Simulation summary

Crystal  Symmetry  System  experiment  Theory  Atomic volume [Å³/atom]
Ag1 Au1 Hf1  I4mm  -  -  PBEsol  17.9
inverse perovskite Ti3InN  -  (111) biaxial strain, ε = -1.2%  -  r²SCAN  14.6
Au3 Bi1 Co2 In2  Pmm2  pressurized to 8 GPa  -  PET-OMat-S (machine-learned potential)  18.0
rock-salt InAs  Fm-3m  -  InAs (F-43m): volume = 27.79 Å³/atom (diffraction)  GFN1-xTB (tight binding)  19.5
Al1 Cu1 S2  R-3m  -  Al1 Cu1 S2 (I-42d): volume = 18.38 Å³/atom (diffraction)  PBEsol  18.2
Cd1 F6 Si1  R-3  -  -  WC  11.9
Ba1 Cd6 Zn1  P4/mmm  (110) biaxial strain, ε = +1%  -  r²SCAN  25.8
TiWInC  P63mc  -  -  HSE03  14.5
ordered In0.5Ga0.5Sb0.5As0.5  Cm  pressurized to 0.5 GPa  -  SevenNet-l3i5 (machine-learned potential)  29.5
Hg3 Ni4 Si1  P4/mmm  pressurized to 9 GPa  -  r²SCAN  13.5
Cd3CaO4  Cmmm  -0.5% biaxial strain in the (001) plane  -  MS-B86bl  13.6
Cd1 Pt3 Sb4 Sr2  P-4m2  -  -  r²SCAN  24.3